1. GaIn3P4 (Cm): PBEsol V/N 24 Å³ per atom
2. yttrium orthoaluminate (YAlO3) (R-3c), (11-20) surface plane, 5.3 Å thick film: PBE avg. NN distance rNN 1.928 angstrom, height difference between the highest and lowest nuclei in the film 4.490 angstrom, separation of the closest pair of atoms 1.816 angstrom
3. C3Ge3Si4Sn2 (P3m1), neutral Sn on the Si site (site 1 of 4), periodic cell with 36 atoms: PBE DOS within ~0.4 eV of EF 0.120 states/eV per atom
4. iron triantimonide (FeSb3) (Im-3): r2SCAN DOS within ~0.4 eV of EF 0.469 states/eV per atom, degree of spin polarisation around EF -81.78 %, maximum spin magnetic moment on a single atom 1.185 μB
5. wurtzite zinc sulfide, (11-20) surface plane, 11.3 Å thick film: HSE06@PBE calculated smallest direct gap 3.787 eV [measured: bulk ZnS (2H, P63mc): band gap = 3.91 eV (2 K, gap at Gamma)]
6. Mo3ReSe8 (Pmm2): GFN1-xTB (tight binding) (remark: doubtful: it relaxed to a cell whose proportions differ from the given one's by over 8%) DOS within ~0.4 eV of EF 0.258 states/eV per atom
7. AlGa2In2P5 (Cm): HSE06@PBE calculated width of the largest electronic gap close to EF 1.738 eV, calculated electronic gap between occupied and empty levels 1.738 eV
8. Cu2F5Na3 (I4/mmm), (1 1 0) surface plane, 7.1 Å thick film: PBEsol specific surface energy 0.1 J m-2
9. diamond cubic Si (Fd-3m), (001) surface, 5.4 Å film, hydrogen-capped: PBE CBM depth below vacuum 3.4 eV
10. 3R-tantalum disulfide (R3m), two-dimensional (2D) nanosheet, 2-layer: PBE+D3(BJ) work function φ 6.0 eV [measured: TaS2 (P63/mmc): work function = 5.6 eV]
11. rock-salt indium nitride, (0 0 1) surface plane, 16.3 Å thick film: SevenNet-l3i5 (machine-learned potential) specific surface energy 0.6 J m-2
12. TaNb2P3 (P-6m2), (11-20) surface, 8.3 Å film: PBE DOS within ~0.2 eV of EF 0.516 states/eV per atom
13. AsNbPTa (P3m1): MACE-MPA-0 (machine-learned potential) bulk modulus B0 184 GPa
14. vacancy-ordered double perovskite cesium tellurium iodide, (1 1 1) surface plane, 20.1 Å thick film: PBE0@PBE calculated smallest direct gap 2.755 eV
15. 2H-gold, neutral Au vacancy, vs. pure elements, 36 atoms/cell: PBE defect formation enthalpy ΔHf 0.4 eV [measured: Au (Fm-3m): vacancy formation energy = 0.94 eV (monovacancy formation enthalpy, quenching)]
16. Ge5STe4 (Cm), (0 1 0) surface plane, 8.1 Å thick film: r2SCAN (remark: doubtful: it includes the strain energy of another functional's geometry) specific surface energy 0.2 J m-2
17. NbSe4W (Cm), two-dimensional (2D) nanosheet, 2-layer: r2SCAN+SOC DOS within ~0.2 eV of EF 0.492 states/eV per atom
18. barium disulfide (BaS2) (Cmcm), (0 0 1) surface plane, 9.0 Å thick film: RPBE (remark: doubtful: it includes the strain energy of another functional's geometry) specific surface energy 0.2 J m-2
19. Al6As5Sb (P31m), (10-10) surface plane, 6.1 Å thick film: PBEsol avg. NN distance rNN 2.450 angstrom, height difference between the highest and lowest nuclei in the film 4.509 angstrom, separation of the closest pair of atoms 2.404 angstrom
20. Ta2O5 (Cmmm), (110) surface, 14.9 Å film: PBEsol valence band maximum below the vacuum level 6.5 eV
21. CrMnNb2P2 (Pmn2_1), (1 0 0) surface plane, 3.5 Å thick film: PBEsol work function φ 4.2 eV
22. CuTi (P-6m2), (11-20) surface plane, 5.4 Å thick film: PET-MAD-S 1.6 (machine-learned potential) specific surface energy 1.7 J m-2
23. SeTeZn2 (R3m), (11-20) surface plane, 8.4 Å thick film: PBE0@PBE valence band maximum below the vacuum level 6.4 eV
24. CdO4Zn3 (P-43m): PBE hole conductivity effective mass (directional harmonic mean) 0.209 m0, VRH shear modulus G 32.80 GPa, VRH-averaged elastic modulus E 90.09 GPa, maximum zone-centre phonon frequency ω_max of the modelled cell 490.8 cm-1, mixing enthalpy with respect to F-43m ZnO and F-43m CdO 22.01 meV per atom, VRH Poisson's ratio 0.373